Calculated properties

Cl6HZr2 [Amm2]; r2SCAN, from the Fermi surface; mean plasma frequency 1.97 eV
FeInSe2 [C2/m]; r2SCAN+rVV10; largest atomic moment 3.30 μB; magnetisation 0.00 T; lead of parallel spins over the best other order -13.8 meV per magnetic atom
Hf2Ni [I4/mcm]; GGA-PBEsol; resistivity at 300 K of a square wire 8 nm wide 119.6 μΩ cm
BaSi6 [Cmcm]; r²SCAN; volume 20.1 Å³ per atom [experiment: volume 19.84 Å³/atom (293 K, diffraction)]
BSi2Tc3Zr3 [P-62m]; r²SCAN; energy above competing phases 57 meV/atom; states at Fermi level 0.56 per eV per atom
CaIn2 [P63/mmc]; r2SCAN+rVV10; density 5.62 g/cm³; energy above competing phases -116 meV/atom; cohesive energy 3.10 eV/atom; states at Fermi level 0.12 per eV per atom
BaPdSb [P-6m2]; r2SCAN+rVV10; formation energy -1.02 eV per atom
Br2FTl [C2/m]; r2SCAN with spin-orbit coupling; spin splitting at the conduction edge in r2SCAN 0.000 meV; spin splitting at the valence edge in r2SCAN 0.000 meV; Rashba coefficient of the conduction edge in r2SCAN 0.00 eV Å; Rashba coefficient of the valence edge in r2SCAN 0.00 eV Å; valley splitting of the valence edge in r2SCAN 0.000 meV
NeP2 [P63/mmc]; r2SCAN+D4; holes' least distance to the next band, among the states near their edge 0.00 eV; hole mass in the lightest direction 1.59 mₑ; hole mass in the heaviest direction 4.34 mₑ; holes' distance to the next band at their edge 0.09 eV; mean electron mass within the layers 0.24 mₑ
KLi2Sb [Fm-3m]; HSE; volume 23.1 Å³ per atom
Na3O6SbZn2 [C2/m]; r²SCAN; density 5.21 g/cm³; energy above competing phases -14 meV/atom; cohesive energy 3.93 eV/atom
Y10Ge6C [P-31m]; r²SCAN; density 5.48 g/cm³; energy above competing phases -4 meV/atom; cohesive energy 5.17 eV/atom; states at Fermi level 0.52 per eV per atom
AsBeRb [C2/m]; HSE; volume 26.7 Å³ per atom
ZnCl2 [P42/nmc]; HSE; computed band gap 5.42 eV
HfNZr [Cmmm]; r²SCAN; density 9.97 g/cm³; energy above competing phases 9 meV/atom; cohesive energy 6.98 eV/atom; states at Fermi level 0.41 per eV per atom
AuCu3-type PrSn3; GGA-PBEsol; formation energy -0.56 eV per atom [experiment: formation enthalpy -55.94 kcal/mol, or -0.6064 eV/atom (AuCu3 type, 298 K, DTA)]